Calculated properties

NbO2 (P42/mnm), on the lattice of VO2
functional: revTPSS
calculated electronic band gap: 0.00 eV
experimental value: unstrained NbO2 (I41/a): band gap = 0.88 eV

AlV<sub>6</sub>SiC<sub>4</sub> (#187)
functional: PBEsol
formation energy: -0.60 eV atom⁻¹

Co<sub>2</sub>K<sub>14</sub>O<sub>9</sub> (#147)
functional: PBE+U
magnetization M: 0.24 μB per atom

HfSiC<sub>2</sub> (#186)
functional: PBE
V/N: 13.3 Å^3/atom

WTaSe<sub>4</sub> (#164), uniaxial strain ε = -0.8% along [1-100]
functional: LDA
density of states N(E) averaged over approximately E<sub>F</sub> ± 0.4 eV: 0.341 states/eV per atom

GeSi<sub>2</sub> (#164), uniaxial strain ε = -1.2% along [1-100]
functional: PBE
harmonic average of the effective mass of holes over crystal directions: 0.174 m_0

WHfO<sub>4</sub> (#65), under biaxial strain of -1.5% in the (001) plane
functional: r2SCAN
density of states N(E) averaged over approximately E<sub>F</sub> ± 0.2 eV: 0.742 states/eV per atom
strain energy: 5.069 meV/atom
direction-averaged in-plane stress σ<sub>ip</sub> (positive for tension): -4.597 GPa

AlLiO<sub>2</sub> (#156)
functional: PBE
calculated lowest direct bandgap: 1.998 eV

PtNbCs<sub>4</sub>F<sub>12</sub> (#164)
functional: PW91
density of states N(E) averaged over approximately E<sub>F</sub> ± 0.4 eV: 0.337 states/eV per atom

Zr<sub>2</sub>ScNaO<sub>6</sub> (#225)
functional: MACE-MPA-0 (machine-learned potential)
polycrystalline longitudinal sound velocity: 7.878 km/s
shear sound speed (polycrystalline): 4.165 km/s
Debye temperature derived from elastic moduli: 572.0 K

alpha-Ti (P63/mmc), -2.4% biaxial strain in the (0001) plane, other dimensions held
functional: SevenNet-0 (machine-learned potential)
softest optical mode frequency at q = 0 (negative if unstable): 51.70 1/cm

SnSSe (R3m), +1.6% uniaxial strain along [1-100]
functional: PBE
strain energy: 1.169 meV/atom
uniaxial stress σ (positive in tension): 0.869 GPa

Na3InF6 (Fm-3m)
functional: r2SCAN
effective mass of electrons: 0.58 m_0

Cs2CuAlCl6 (Fm-3m)
functional: HSE03
calculated lowest direct bandgap: 2.271 eV

NiAs-type NiS, initial symmetry P63/mmc
functional: r2SCAN
calculated electronic band gap: 0.00 eV
experimental value: band gap = 0.15 eV (hexagonal NiAs-type, low-temperature phase, single crystal, optical reflectivity)

Co<sub>6</sub>NiMn (#123)
functional: MEAM (force field)
remark: without LO-TO splitting
highest phonon wavenumber at q = 0 (without LO–TO splitting): 283 1/cm

BaNi2As2O8 (R-3), on the lattice of BaNi2P2O8
functional: PW91
harmonic average of the effective mass of holes over crystal directions: 5.643 m_0
largest local magnetic moment (spin contribution): 1.517 Bohr magnetons
experimental value: unstrained BaNi2As2O8 (R-3): ordered moment = 2 μB (for Ni, 4.2 K, neutron diffraction)

Sc2Ta2Al3 (P6/mmm), -0.5% biaxial strain in the (0001) plane
functional: PET-OMat-S (machine-learned potential)
V/N: 18.2 Å^3/atom

NiFeO<sub>2</sub> (#12)
functional: PBEsol
remark: doubtful: it includes the strain energy of another functional's geometry
formation energy: -0.77 eV atom⁻¹

Cd<sub>5</sub>S<sub>3</sub>Se<sub>2</sub> (#8), under biaxial strain of +1.5% in the (001) plane
functional: PBE
effective mass of electrons: 0.09 m_0

Pb3Zr2TiO9 (Pm), +1.6% biaxial strain in the (010) plane
functional: PBEsol
V/N: 14.1 Å^3/atom

NbLi<sub>3</sub>S<sub>2</sub>Te<sub>2</sub> (#35)
functional: PBEsol
formation energy: -0.82 eV atom⁻¹

Ga<sub>3</sub>InSe<sub>2</sub>S<sub>2</sub> (#156), -2.25% (0001) biaxial strain, out-of-plane dimension fixed
functional: PBE+D3(BJ)
strain energy: 9.868 meV/atom
direction-averaged in-plane stress σ<sub>ip</sub> (positive for tension): -2.901 GPa

VMnC<sub>2</sub> (#38)
functional: PET-OMat-S (machine-learned potential)
formation energy: 0.21 eV atom⁻¹

NbScCa<sub>2</sub>O<sub>6</sub> (#123)
functional: PW91
V/N: 13.3 Å^3/atom

AlGa<sub>3</sub>P<sub>2</sub>As<sub>2</sub> (#160)
functional: PBE
harmonic average of the effective mass of holes over crystal directions: 0.161 m_0

WMoSe3Te (P3m1), -0.75% uniaxial strain along [11-20]
functional: LDA
harmonic average of the effective mass of holes over crystal directions: 1.178 m_0

Sr<sub>2</sub>GeCrO<sub>6</sub> (#164)
functional: BLYP
calculated electronic band gap: 0.00 eV

GeSiP<sub>2</sub> (#156)
functional: PBE+D3(BJ)
remark: without LO-TO splitting
highest phonon wavenumber at q = 0 (without LO–TO splitting): 523 1/cm

Fe<sub>2</sub>PdPt (#47)
functional: PET-OMat-S (machine-learned potential)
remark: without LO-TO splitting
highest phonon wavenumber at q = 0 (without LO–TO splitting): 225 1/cm

GeSb2Se4 (I-4m2)
functional: PBE
V/N: 26.6 Å^3/atom

Cd<sub>2</sub>SeTe (#160)
functional: PBE
softest optical mode frequency at q = 0 (negative if unstable): 32.04 1/cm